First-principles data

Compound; Symmetry; Method; Remark; Result; observed
scheelite SrWO4; #88; DFT (PBEsol); without LO-TO splitting; maximum zone-center phonon frequency (no LO-TO splitting) 915 1/cm; highest zone-centre phonon 921 cm⁻¹ (room-temperature Raman scattering)
Ca2 H2 Se1; #164; optB88-vdW; without LO-TO splitting; maximum zone-center phonon frequency (no LO-TO splitting) 982 1/cm; -
Ba1 In1 Mg1 Pt2; #22; DFT-LDA; -; density of electronic states g(E) within roughly 0.4 eV on either side of the Fermi level 0.468 states/eV per atom; -
Cu1 La1 Y1; #63; HSE12; -; calculated band-gap energy 0.0 eV; -